## Pd-Pt compound PdPt3 (Fm-3m, #225)
DFT (PBEsol) results
density: 19.14 g/cm3
mean nearest-neighbour (NN) spacing: 2.691 angstrom
a-axis length: 6.215 angstrom
average Pt-site bond length (8 nearest neighbors): 2.691 angstrom

## tetragonal CsO2 (I4/mmm), +1% biaxial strain in the (001) plane
r2SCAN meta-GGA results
remark: without LO-TO splitting
highest optical phonon frequency at Γ: 1208 cm⁻¹
expt.: unstrained CsO2 (I4/mmm): highest zone-centre phonon = 1137 cm⁻¹ (300 K, Raman)

## SrMgSe2 (strontium magnesium selenide) (R-3m, #166), (0001) in-plane biaxial strain of -0.75%
PET-OMat-S+D3(BJ) (machine-learned potential) results
strain energy Es: 0.878 meV/atom
⟨σ∥⟩ (tension positive): -0.767 GPa

## SnGe2SiO8 (Cmm2, #35)
rigid-ion Morse (force field) results
V/N: 9.7 Å³/atom

## LaB6 (Pm-3m), at 2 GPa
r2SCAN meta-GGA results
remark: without LO-TO splitting
highest optical phonon frequency at Γ: 1288 cm⁻¹
expt.: LaB6 (Pm-3m) at ambient pressure: highest zone-centre phonon = 1234 cm⁻¹ (powder, Raman scattering)

## Sc2GaAl3N6 (scandium gallium aluminum nitride) (Cm, #8), -1% uniaxial deformation along [001]
DFT (PBEsol) results
electron effective mass: 0.29 m0

## Al3P2As (Imm2, #44)
PET-OMat-S (machine-learned potential) results
enthalpy of formation: -0.58 eV per atom

## SrAg2BiP (I4mm)
PET-OMat-S (machine-learned potential) results
remark: without LO-TO splitting
highest optical phonon frequency at Γ: 175 cm⁻¹

## Al8AsP3Sb4 (R3m), +3% uniaxial strain along [11-20]
revPBE results
remark: doubtful: it includes the strain energy of another functional's geometry
strain energy Es: 0.799 meV/atom

## InGa2AlO6 (indium gallium aluminum oxide) (Cm, #8), (001) in-plane biaxial strain of +0.8%
DFT (PBE) results
electron effective mass: 0.26 m0

## In2GaAsSb2 (Imm2, #44)
PET-OMat-S (machine-learned potential) results
remark: without LO-TO splitting
highest optical phonon frequency at Γ: 206 cm⁻¹

## cubic AlP
MACE-MPA-0 (machine-learned potential) results
Vickers hardness HV from an empirical formula: 6.701 GPa
polycrystalline longitudinal elastic wave velocity vl: 8.164 km/s
polycrystalline shear wave velocity: 4.367 km/s
Debye temperature from elastic wave velocities: 529.1 K
expt.: Knoop hardness = 500 kgf/mm² (zincblende), Debye temperature = 687 K (300 K)

## ordered MoTe1.5S0.5, freestanding sheet, biaxially strained in plane by +4.8%
r2SCAN meta-GGA results
remark: without LO-TO splitting
highest optical phonon frequency at Γ: 354 cm⁻¹

## LiBi2NbO6 (Pm)
HSE06@PBE results
theoretical minimum vertical band gap: 3.861 eV

## InCuSn (I4/mmm)
DFT (PBE) results
enthalpy of formation: 0.05 eV per atom

## wurtzite BeTe (P63mc), +1.5% uniaxial strain along [11-20]
GFN1-xTB (tight binding) results
strain energy Es: 2.249 meV/atom
uniaxial stress (tension positive): 2.236 GPa

## Fe3SSe2 (P6_3/mmc, #194)
MACE-MPA-0 (machine-learned potential) results
remark: doubtful: it relaxed to a cell whose proportions differ from the given one's by over 8%
lowest ω_opt(Γ) (< 0 if imaginary): -50.32 cm⁻¹

## Ti-Ta-Al compound TiTaAl6 (C2/m, #12)
PET-OMat-S (machine-learned potential) results
GH: 83.54 GPa
polycrystalline Young's modulus (Hill): 202.8 GPa
isotropic Poisson ratio (VRH): 0.214
polycrystalline longitudinal elastic wave velocity vl: 6.710 km/s
polycrystalline shear wave velocity: 4.049 km/s
Debye temperature from elastic wave velocities: 529.9 K

## antifluorite Mg2Sn (Fm-3m, #225)
DFT (PBEsol) results
polycrystalline longitudinal elastic wave velocity vl: 4.781 km/s
polycrystalline shear wave velocity: 2.826 km/s
Debye temperature from elastic wave velocities: 316.9 K
expt.: Debye temperature = 340 K (from elastic constants, from measured elastic constants)

## Na2CoGaO4 (sodium cobalt gallium oxide) (P-3m1, #164)
DFT (PBE) results
V/N: 10.2 Å³/atom

## HfS2 (hafnium sulfide), freestanding sheet, in-plane uniaxial ε = +0.75%, ⊥ shortest lattice translation
DFT (PBEsol) results
strain energy Es: 0.334 meV/atom
uniaxial stress as force per unit width (positive for tension): 0.600 N/m

## Co2Pd (Cmcm), spins ferromagnetic
r2SCAN+rVV10 results
remark: doubtful: it includes the strain energy of another functional's geometry
enthalpy of formation: 0.07 eV per atom

## PtNiSi (F-43m)
DFT (PBE) results
remark: without LO-TO splitting
highest optical phonon frequency at Γ: 264 cm⁻¹

## K2Hg2BiSb (potassium mercury bismuth antimonide) (P-6m2, #187)
PBE+D3 results
remark: doubtful: it relaxed to a cell whose proportions differ from the given one's by over 8%
V/N: 33.7 Å³/atom

## Rh-Al compound RhAl3 (Pm-3m, #221), +2% uniaxial deformation along [111]
DFT (PBE) results
theoretical band gap Eg: 0.00 eV

## TlGaS2 (thallium gallium sulfide), freestanding sheet, biaxially strained in plane by -1%
DFT-LDA results
remark: doubtful
electron affinity: 5.32 eV

## SnZrO3 (Pm-3m), at 5 GPa
BLYP results
V/N: 14.5 Å³/atom

## bct Sn (I4/mmm), -1.2% biaxial strain in the (110) plane
PET-OMat-S (machine-learned potential) results
V/N: 27.6 Å³/atom
expt.: unstrained Sn (I4/mmm): volume = 29.51 Å³/atom (diffraction)

## FePd (R-3m)
MACE-MPA-0 (machine-learned potential) results
GH: 64.11 GPa
polycrystalline Young's modulus (Hill): 170.1 GPa
elastic modulus C11: 271.0 GPa
elastic modulus C12: 120.7 GPa
elastic modulus C13: 91.55 GPa
elastic modulus C33: 323.3 GPa

## T′-La2PdO4
DFT (PBE) results
remark: doubtful: it includes the strain energy of another functional's geometry
enthalpy of formation: -2.60 eV per atom

## cubic BaSnO3, initial symmetry P4mm
DFT (PBE) results
remark: doubtful: it includes the strain energy of another functional's geometry
relative total energy (Pm-3m phase taken as zero): -0.01 meV/atom

## Mo-Cu compound Mo6Cu7 (R-3m, #166), (0001) in-plane biaxial strain of +2%
EAM (force field) results
strain energy Es: 11.69 meV/atom
⟨σ∥⟩ (tension positive): 6.606 GPa